Calculated properties

Ag2Se (space group No. 19); r²SCAN+rVV10; computed band gap: 0.0 eV [experiment: band gap = 0.15 eV (orthorhombic)]
BiCa2Pd2 (space group No. 71); r²SCAN+rVV10 (remark: with spin-orbit coupling); signed distance to the hull of all other phases (positive above): 56 meV atom⁻¹
Cu2ZnSnSe2S2 (space group Pmn21), (010) surface; r2SCAN; ionization energy: 5.0 eV
BaBeSiO4 (space group Cm); an estimate of Ce³⁺'s light (r²SCAN+U ΔSCF and a learned potential's force constants); estimated Stokes shift of the Ce³⁺ emission: 0.32 eV; est. emission FWHM per band (Ce³⁺ doublet, 300 K): 223 meV